Simulation summary

1. Na2O (Fm-3m): HSE06@PBE calculated band gap 3.36 eV
2. Cs6OBr4 (R-3c): HSE06@PBE calculated smallest direct gap 3.156 eV
3. BiBr6Cs2Li (Fm-3m), uniaxial strain ε = +1% along [111]: PBE+D3 volume 35.7 Å³/atom
4. CdHgSSe (P3m1): PBE0 calculated smallest direct gap 1.232 eV
5. Hg6SSe2Te3 (P3m1): PET-OMat-S (machine-learned potential) volume 33.2 Å³/atom
6. marcasite-type OsP2 (Pnnm), uniaxial strain ε = +1% along [100]: r2SCAN volume 14.8 Å³/atom; vs measured: unstrained OsP2 (Pnnm): volume = 14.64 Å³/atom (diffraction)
7. C3Si2Ti (P3m1): PET-OMat-S (machine-learned potential) shear modulus (Hill average) 74.27 GPa, Young's modulus (Hill average) 196.3 GPa, elastic constant C11 367.1 GPa, elastic constant C12 97.16 GPa, elastic constant C13 82.97 GPa, elastic constant C33 392.5 GPa
8. HfN3NbTa (P2_1/m), uniaxial strain ε = -0.8% along [100]: PBEsol lattice constant a 5.466 Å, lattice constant b 3.097 Å, lattice constant c 7.646 Å, density 12.69 g/cm³, mean distance to the nearest neighbour 2.171 Å, shortest distance from Ta to its first shell of neighbours 2.131 Å
9. HfSe3, 2D sheet: HSE06 ionization energy 5.69 eV
10. MgCrO4 (Cmcm), -2% uniaxial strain along [001]: optB88-vdW hole mass (harmonic mean over directions) 2.005 m_e
11. AlBNP (P-6m2), +4.5% shear strain between [1-100] and [11-20]: LDA energy relative to the unstrained cell 11.94 meV/atom, shear stress 6.128 GPa
12. Bi3O7Ta (P-1): HSE06@PBE calculated band gap 3.69 eV
13. Ge2Nb (I4/mmm), under 3 GPa: PBE density of states within about 0.2 eV of the Fermi level 0.315 states/eV per atom, mean Fermi velocity 6.840 10⁵ m/s
14. Cl2P2TiZr, 2D sheet: PBEsol calculated band gap 0.00 eV
15. VHfZrNbO8 (I-4), at 4.5 GPa: r2SCAN net magnetic moment 0.17 μB/atom
16. InS (I4/mcm): PBEsol (remark: without LO-TO splitting) highest zone-center phonon frequency 331 cm-1; vs measured: InS (Pnnm): highest zone-centre phonon = 317.6 cm⁻¹ (single crystal, 300 K, Raman scattering)